1. double perovskite Ca2AlTaO6: B3LYP static dielectric constant ε0 23.4 [lab value: Ca(Al0.5Ta0.5)O3 (alloy, perovskite, P21/c): static permittivity = 20 (ceramic, microwave frequency)]
2. yttrium gallium garnet (Y3Ga5O12): r2SCAN0 volume 11.4 Å³/atom [lab value: volume = 11.55 Å³/atom (diffraction)]
3. corundum-type Ti2O3 (space group R-3c, rhombohedral): vdW-DF-cx bulk modulus B 229 GPa [lab value: bulk modulus = 206.1 GPa (α-Al2O3 type, 300 K, isothermal, Hill average of single-crystal constants, ultrasonic pulse)]
4. AsI3 (space group R-3, rhombohedral): r²SCAN calculated energy gap 2.43 eV [lab value: band gap = 2.31 eV (90 K, indirect, optical absorption)]
5. Li2In2SiS6 (space group Cc, monoclinic), geometry optimized with r2SCAN: HISS calculated energy gap 3.75 eV [lab value: band gap = 3.61 eV (powder)]
6. RhGa3 intermetallic (space group P4_2/mnm, tetragonal): PBE0 heat of formation -0.60 eV per atom [lab value: formation enthalpy = -179 kJ/mol (by direct synthesis calorimetry)]
7. spinel-type K2Zn(CN)4: RPBE volume 24.9 Å³/atom [lab value: volume = 22.41 Å³/atom (diffraction)]
8. potassium palladium selenide (K2PdSe10) (space group Pbam, orthorhombic): PBE0 lattice parameter a 8.594 angstrom, b 16.894 angstrom, c-axis lattice parameter 11.187 angstrom
9. Ba3Gd2P4S16 (space group Pbcn, orthorhombic): B3LYP calculated Eg^dir 3.84 eV
10. CuSiO3·H2O dioptase: r²SCAN shear modulus of a randomly oriented polycrystal 43.7 GPa, polycrystalline Young's modulus E 114 GPa, isotropic Poisson ratio ν 0.309, elastic modulus C11 159 GPa, elastic modulus C12 74.5 GPa, elastic modulus C13 63.2 GPa
11. double perovskite Ba2CoWO6: r2SCAN+D4 lattice parameter a 8.084 angstrom [lab value: a = 8.103 Å (diffraction)]
12. cubic perovskite CsPbCl3: r²SCAN polycrystalline Young's modulus E 27.5 GPa, elastic modulus C11 57.5 GPa, elastic modulus C12 8.3 GPa, elastic modulus C13 8.3 GPa, elastic modulus C33 57.5 GPa, elastic modulus C44 5.4 GPa [lab value: C44 = 5.04 GPa (by ultrasound)]